Ga2InO6Sc in R3, rhombohedral by SevenNet-0 (machine-learned potential) => volume 11.3 Å³/atom
Ga2SSe in P-6m2, hexagonal by PET-OMat-S+D3(BJ) (machine-learned potential) => volume 23.0 Å³/atom
Ge2SSe in Pmc21, orthorhombic by rev-vdW-DF2 => volume 22.3 Å³/atom
zinc-blende GaN in F-43m by Tersoff (force field) => volume 11.4 Å³/atom; vs measured: GaN (P63mc): volume 11.52 Å³/atom (diffraction)